DFT results

r2SCAN run on Ag2BaTe2 [Pnma] finished: calculated VBM–CBM gap = 1.12 eV
HSE06 run on HgSeO2F [P-1] finished: calculated VBM–CBM gap = 4.45 eV
HSE06 run on Ca5Al2Sb6 [Pbam] finished: calculated VBM–CBM gap = 0.63 eV [lab value: optical gap 0.65 eV (Ca5Ga2As6 type, optical absorption)]
HSE06 run on PbBaBr3Cl [Pmn21] finished: calculated VBM–CBM gap = 4.25 eV
DD-r2SCANH with spin-orbit coupling run on ordered CaSn0.5Ge0.5Te2 [Cm] finished: calculated VBM–CBM gap = 0.86 eV
r2SCAN run on CoLuB2 [Pnma] finished: calculated VBM–CBM gap = 0.00 eV
r2SCAN+U run on tungsten(VI) oxide [P31m] finished: calculated VBM–CBM gap = 2.81 eV [lab value: WO3 (P21/c): band gap 2.7 eV]
HSE06 run on thallium chloroplatinate [Fm-3m] finished: calculated VBM–CBM gap = 2.57 eV
HSE06 run on cubic ZnIn2S4 [Fd-3m] finished: calculated VBM–CBM gap = 2.36 eV [lab value: band gap 2.4 eV (spinel, 80 K, photoluminescence and resonant Raman)]
GW (G0W0 from r2SCAN) run on TlPSe2S [Immm], start: r²SCAN finished: calculated VBM–CBM gap = 2.25 eV
HSE06 run on alpha-bismuth monoiodide [C2/m] finished: calculated VBM–CBM gap = 1.22 eV [lab value: band gap 0.17 eV (roughly, a direct gap, at 80 K, by angle-resolved photoemission, on a single crystal)]
DD-RSH-CAM with spin-orbit coupling run on Zn2CaAsP [P3m1] finished: calculated VBM–CBM gap = 1.35 eV
HSE06+D3 run on silver gallium telluride [I-42d] finished: calculated VBM–CBM gap = 1.38 eV [lab value: band gap 1.32 eV (chalcopyrite, 298 K, direct)]
HSE06 run on Cd2SiO4 [Fddd] finished: calculated VBM–CBM gap = 3.21 eV
r2SCAN run on ordered Mg0.5Cd0.5F2 [Cmc21] finished: calculated VBM–CBM gap = 4.61 eV
r2SCAN run on ZnCd2Li2 [R-3m] finished: calculated VBM–CBM gap = 0.00 eV
HSE06 run on AuSbTe2 [P3m1] finished: calculated VBM–CBM gap = 0.29 eV
HSE06+D3 run on CdCu4SeI4 [I-4m2] finished: calculated VBM–CBM gap = 1.74 eV
HSE06 run on NbCBr [Pmmn] finished: calculated VBM–CBM gap = 0.00 eV
PBEsol run on Th3PbC [Pm-3m] finished: calculated VBM–CBM gap = 0.00 eV
r2SCAN+D4 run on ordered W0.4Mo0.6Se0.4S1.6 [P3m1] finished: calculated VBM–CBM gap = 0.81 eV
GW (G0W0 from r2SCAN) run on Li3Ge4Cl11 [P-1], start: r²SCAN finished: calculated VBM–CBM gap = 4.50 eV
PBEsol run on CuScSe2 [P3m1] finished: calculated VBM–CBM gap = 0.53 eV
DD-r2SCANH with spin-orbit coupling run on rhombohedral BTO finished: calculated VBM–CBM gap = 4.47 eV [lab value: BaTiO3 (P4mm): band gap 3.2 eV]